DFT results

Calculations on Na2SrGeO4 (No. 114) with r2SCAN yield a V/N of 13.7 Å³ per atom.
With r2SCAN, we obtain for LaOF (F-43m) a V/N of 15.8 Å³ per atom. As measured, LaOF (R-3m) has a volume of 15.96 Å³/atom (diffraction).
With r2SCAN, we obtain for YPd2Si2 (No. 139) a net spin moment of 0.00 Bohr magnetons per atom.
With r2SCAN, we obtain for Rb2PtH6 (No. 186) a net spin moment of 0.00 Bohr magnetons per atom.
Calculations on NaSbF6 (No. 148) with HSE06 yield a calculated E_gap of 7.79 eV.
With r2SCAN+rVV10, we obtain for orthorhombic CaTiO3 a V/N of 11.1 Å³ per atom. Experiment gives it a volume of 11.18 Å³/atom (diffraction).
With r2SCAN, we obtain for zinc-doped GaAs with a dopant concentration of 10^16.4 cm⁻³, annealed at 400 °C after growth at 600 °C, an anion share of 0.2 and a hydrogen partial pressure of 10^−1 bar a log₁₀ of the valence-band hole concentration in cm⁻³ of 16.40 and a dopant supersaturation of -1.05 eV.
Calculations on GeSe (No. 44) with rev-vdW-DF2 yield a formation energy of -0.25 eV/atom. In experiments on GeSe (Pnma), the formation enthalpy is -50.3 kJ/mol (298.15 K).